First-principles data

cubic SrTiO3 in Pm-3m; AM05+U; volume per atom: 12.1 Å^3/atom; vs expt.: volume = 11.85 Å³/atom (diffraction)
YTaBr4Cl4 in P2; PBE+D3(BJ); volume per atom: 30.6 Å^3/atom
TiMoAl6 in P-1; EAM (force field); volume per atom: 17.0 Å^3/atom
cubic SrZrO3 in Pm-3m; PET-OMAD-S (machine-learned potential); volume per atom: 14.1 Å^3/atom; vs expt.: SrZrO3 (Pnma): volume = 13.79 Å³/atom (diffraction)
CsTlSnCl6 in F-43m; r2SCAN; volume per atom: 29.9 Å^3/atom
CrCdSTe in P3m1; PBEsol; volume per atom: 20.9 Å^3/atom
Na3SbS4 in I-43m; PBEsol; volume per atom: 22.4 Å^3/atom; vs expt.: Na3SbS4 (P-421c): volume = 23.39 Å³/atom (diffraction)
SnBiSbTe4 in R3m; rVV10; volume per atom: 34.8 Å^3/atom